Computed values

[r²SCAN] half-Heusler YPdSb: lattice constant a = 6.577 Å, ρ = 7.403 g cm⁻³, mean distance to the closest neighbouring atom = 2.848 Å; vs measured: a = 6.497 Å (MgAgAs type (half-Heusler))
[r²SCAN] AgFeI4 (I-4) (remark: not the ground state): lattice constant a = 6.397 Å, c lattice constant = 11.83 Å, ρ = 4.605 g cm⁻³, mean distance to the closest neighbouring atom = 2.606 Å
[r²SCAN] zinc-blende indium monobismuthide: lattice constant a = 6.757 Å, ρ = 6.972 g cm⁻³, mean distance to the closest neighbouring atom = 2.926 Å, mean bond length at the Bi site for 4-fold coordination = 2.926 Å
[r²SCAN] Ta2Co (I4/mcm), (110) biaxial strain, ε = -1%: lattice constant a = 6.084 Å, c lattice constant = 4.916 Å, ρ = 15.37 g cm⁻³, mean distance to the closest neighbouring atom = 2.548 Å, shortest Co nearest-neighbour distance = 2.458 Å, maximum first-shell bond length around cobalt = 2.608 Å; vs measured: unstrained Ta2Co (I4/mcm): a = 6.116, c = 4.969 Å (diffraction)
[r2SCAN+rVV10] ZnGeSe2 (R3m): lattice constant a = 3.926 Å, c lattice constant = 21.28 Å, ρ = 5.190 g cm⁻³, mean distance to the closest neighbouring atom = 2.498 Å
[r2SCAN+rVV10] α-plumbous oxide (P4/nmm), (110) biaxial strain, ε = +3%: lattice constant a = 4.029 Å, c lattice constant = 5.162 Å, ρ = 8.854 g cm⁻³, mean distance to the closest neighbouring atom = 2.330 Å, shortest O nearest-neighbour distance = 2.330 Å, maximum first-shell bond length around oxygen = 2.330 Å; vs measured: unstrained PbO (P4/nmm): a = 3.974, c = 5.022 Å (295 K, diffraction); unstrained PbO (litharge, P4/nmm): density 9.14 g/cm³
[r²SCAN] SrMg2N2 (P-3m1), (0001) biaxial strain, ε = +2%: lattice constant a = 3.683 Å, c lattice constant = 6.282 Å, ρ = 3.696 g cm⁻³, mean distance to the closest neighbouring atom = 2.304 Å, shortest N nearest-neighbour distance = 2.188 Å, maximum first-shell bond length around nitrogen = 2.199 Å; vs measured: unstrained SrMg2N2 (P-3m1): a = 3.622, c = 6.359 Å
[r²SCAN] Ta2Si (I4/mcm), -1.5% biaxial strain in the (001) plane: lattice constant a = 6.079 Å, c lattice constant = 5.123 Å, ρ = 13.68 g cm⁻³, mean distance to the closest neighbouring atom = 2.594 Å, shortest Ta nearest-neighbour distance = 2.610 Å, maximum first-shell bond length around tantalum = 3.242 Å; vs measured: unstrained Ta2Si (C16, I4/mcm): density 13.5 g/cm³ (calculated from lattice constants); unstrained Ta2Si (tetragonal, I4/mcm): a = 6.157 Å
[GGA-PBEsol] FePt2Mn (C2/m): lattice constant a = 5.452 Å, unit-cell edge length b = 7.356 Å, c lattice constant = 2.736 Å, ρ = 15.16 g cm⁻³, mean distance to the closest neighbouring atom = 2.664 Å, mean bond length at the Mn site for 12-fold coordination = 2.688 Å
[r²SCAN] CdHg5S4Te2 (P3m1): lattice constant a = 4.338 Å, c lattice constant = 21.29 Å, ρ = 7.176 g cm⁻³, mean distance to the closest neighbouring atom = 2.625 Å, shortest Hg nearest-neighbour distance = 2.545 Å, maximum first-shell bond length around mercury = 2.851 Å
[r²SCAN] LaGa2Si2 (P-3m1): lattice constant a = 4.298 Å, c lattice constant = 6.817 Å, ρ = 5.094 g cm⁻³, mean distance to the closest neighbouring atom = 2.634 Å
[r²SCAN] ordered PtI0.5Br1.5 (P1), (001) biaxial strain, ε = -1%: lattice constant a = 6.286 Å, unit-cell edge length b = 6.673 Å, c lattice constant = 8.880 Å, ρ = 6.907 g cm⁻³, mean distance to the closest neighbouring atom = 2.471 Å, shortest I nearest-neighbour distance = 2.567 Å
[HSE] lithium aluminum ditelluride (P3m1): lattice constant a = 4.047 Å, c lattice constant = 7.400 Å, ρ = 4.573 g cm⁻³, mean distance to the closest neighbouring atom = 2.756 Å, mean bond length at the Li site for 4-fold coordination = 2.792 Å
[r²SCAN] ordered PbGe0.5Sn0.5 (Pmm2): lattice constant a = 4.579 Å, unit-cell edge length b = 4.608 Å, c lattice constant = 13.37 Å, ρ = 7.132 g cm⁻³, mean distance to the closest neighbouring atom = 2.786 Å, shortest Sn nearest-neighbour distance = 2.724 Å
[r²SCAN] ScRuPtSn (I-4m2): lattice constant a = 4.317 Å, c lattice constant = 7.192 Å, ρ = 11.39 g cm⁻³, mean distance to the closest neighbouring atom = 2.809 Å
[HSE] BiNbO4 (C2/c), +2% biaxial strain in the (001) plane: lattice constant a = 7.290 Å, unit-cell edge length b = 11.47 Å, c lattice constant = 5.166 Å, ρ = 7.572 g cm⁻³, mean distance to the closest neighbouring atom = 1.957 Å, shortest Bi nearest-neighbour distance = 2.409 Å; vs measured: unstrained BiNbO4 (phase not stated): density 7.297 g/cm³ (from XRD lattice parameters)
[r²SCAN] NaZnAsO4 (I-4): lattice constant a = 5.083 Å, c lattice constant = 7.704 Å, ρ = 3.792 g cm⁻³, mean distance to the closest neighbouring atom = 1.826 Å
[r²SCAN] GaAl2As2Sb (I-4m2): lattice constant a = 4.134 Å, c lattice constant = 17.54 Å, ρ = 4.382 g cm⁻³, mean distance to the closest neighbouring atom = 2.508 Å, shortest As nearest-neighbour distance = 2.483 Å, maximum first-shell bond length around arsenic = 2.490 Å
[r²SCAN] SC16 aluminium arsenide: lattice constant a = 6.970 Å, ρ = 3.998 g cm⁻³, mean distance to the closest neighbouring atom = 2.409 Å, mean bond length at the As site for 4-fold coordination = 2.489 Å; vs measured: AlAs (zincblende, F-43m): density 3.76 g/cm³ (calculated from lattice parameter)
[r²SCAN] rhombohedral barium metatitanate (R3m), (11-20) biaxial strain, ε = +1.6%: lattice constant a = 5.740 Å, c lattice constant = 7.106 Å, ρ = 5.793 g cm⁻³, mean distance to the closest neighbouring atom = 2.044 Å, shortest Ti nearest-neighbour distance = 1.853 Å, maximum first-shell bond length around titanium = 2.248 Å; vs measured: unstrained BaTiO3 (R3m): a = 5.655, c = 6.953 Å (diffraction); unstrained BaTiO3 (perovskite, P4mm): density 6.02 g/cm³
[r²SCAN] ordered Hf2Ge0.5Si0.5 (I422): lattice constant a = 6.576 Å, c lattice constant = 5.234 Å, ρ = 11.95 g cm⁻³, mean distance to the closest neighbouring atom = 2.744 Å, mean bond length at the Hf site for 15-fold coordination = 3.185 Å
[r²SCAN] MgZnS2 (P3m1), at 8 GPa: lattice constant a = 3.780 Å, c lattice constant = 6.189 Å, ρ = 3.335 g cm⁻³, mean distance to the closest neighbouring atom = 2.293 Å, shortest Zn nearest-neighbour distance = 2.270 Å, maximum first-shell bond length around zinc = 2.298 Å
[r²SCAN] fluorite-type platinum dialuminide (Fm-3m): lattice constant a = 5.899 Å, ρ = 8.059 g cm⁻³, mean distance to the closest neighbouring atom = 2.554 Å, mean bond length at the Al site for 4-fold coordination = 2.554 Å; vs measured: a = 5.923 Å (polycrystal, XRD), density 7.963 g/cm³ (X-ray)
[r²SCAN] Ti3MoIr2 (Cmmm): lattice constant a = 4.399 Å, unit-cell edge length b = 13.15 Å, c lattice constant = 3.104 Å, ρ = 11.54 g cm⁻³, mean distance to the closest neighbouring atom = 2.670 Å
[r²SCAN] C (Fd-3m), +1.2% uniaxial strain along [111]: lattice constant a = 3.573 Å, ρ = 3.497 g cm⁻³, mean distance to the closest neighbouring atom = 1.543 Å, shortest C nearest-neighbour distance = 1.543 Å, maximum first-shell bond length around carbon = 1.560 Å, mean transverse normal strain = -0.053 %; vs measured: unstrained C (diamond, Fd-3m): a = 3.56 Å (298 K), density 3.5 g/cm³ (300 K)
[r²SCAN] Au4Se4Br3Cl (P1): lattice constant a = 6.094 Å, unit-cell edge length b = 7.451 Å, c lattice constant = 8.048 Å, ρ = 6.631 g cm⁻³, mean distance to the closest neighbouring atom = 2.408 Å
[r2SCAN+D3(BJ)] AlSiS (R-3m), under 2 GPa: lattice constant a = 3.660 Å, c lattice constant = 31.62 Å, ρ = 2.366 g cm⁻³, mean distance to the closest neighbouring atom = 2.307 Å, shortest S nearest-neighbour distance = 2.320 Å, maximum first-shell bond length around sulfur = 2.320 Å
[r²SCAN] Ba2MgMoO6 (Fm-3m): lattice constant a = 8.098 Å, ρ = 6.140 g cm⁻³, mean distance to the closest neighbouring atom = 2.135 Å, mean bond length at the Ba site for 12-fold coordination = 2.865 Å; vs measured: a = 8.084 Å
[r²SCAN] HfSn2SiO8 (Cmm2): lattice constant a = 6.544 Å, unit-cell edge length b = 6.564 Å, c lattice constant = 6.165 Å, ρ = 7.173 g cm⁻³, mean distance to the closest neighbouring atom = 1.906 Å
[r²SCAN] ScBC (P63/mmc): lattice constant a = 2.909 Å, c lattice constant = 7.315 Å, ρ = 4.198 g cm⁻³, mean distance to the closest neighbouring atom = 1.947 Å
[HSE] RaAuSeF (P4/nmm), (110) biaxial strain, ε = -1%: lattice constant a = 4.476 Å, c lattice constant = 9.335 Å, ρ = 9.253 g cm⁻³, mean distance to the closest neighbouring atom = 2.744 Å, shortest Ra nearest-neighbour distance = 2.728 Å, maximum first-shell bond length around radium = 2.728 Å
[HSE06+D3] boron monoselenide (P-3m1): lattice constant a = 3.235 Å, c lattice constant = 7.324 Å, ρ = 4.492 g cm⁻³, mean distance to the closest neighbouring atom = 1.881 Å